Computed values

According to PBE+D3(BJ), Al3GaSb4 in P-43m, No. 215 (+2% biaxial (001) strain at constant perpendicular cell length) has a calculated Eg^dir of 0.544 eV. At the r2SCAN level, Pb2S2SeZn in Cm, No. 8 shows a calculated Eg^dir of 1.387 eV. According to LDA, Al3AsGaP3 in R3m, No. 160 (uniaxial strain ε = +2% along [0001]) has a calculated Eg^dir of 1.554 eV. When unstrained ZnSe0.5Te0.5 (alloy, F-43m) is measured, the band gap is 2.3 eV. At the PBE+D3(BJ) level, SeTeZn2 in P3m1, No. 156 (+1.5% [1-100]/[0001] shear strain) shows a calculated Eg^dir of 0.610 eV. According to PBEsol0, GaO8Si2V in I-4m2, No. 119 has a calculated Eg^dir of 3.479 eV. In the lab, AlGa3N4 (alloy, P63mc) shows a band gap of 3.95 eV (film, 106 nm, 300 K, spectroscopic ellipsometry). At the HSE06@PBE level, AlGa3N4 in Pm, No. 6 (P = 16 GPa) shows a calculated Eg^dir of 4.329 eV. At the r2SCAN level, Sr4ZrTi3O12 in Pmmm shows a calculated Eg^dir of 2.567 eV. According to HSE06@PBE, a sheet of Bi5SbTe9 has a calculated Eg^dir of 1.567 eV. According to PBEsol, GaInMgO4 in R3m, No. 160 (uniaxial strain ε = +1% along [0001]) has a calculated Eg^dir of 2.175 eV. At the PBEsol0 level, CuLi2Sb in F-43m, No. 216 shows a calculated Eg^dir of 2.138 eV. At the HSE06@PBE level, KNaSe in F-43m, No. 216 shows a calculated Eg^dir of 2.888 eV. According to PBE, BiLiSe2 in R-3m, No. 166 has a calculated Eg^dir of 0.984 eV.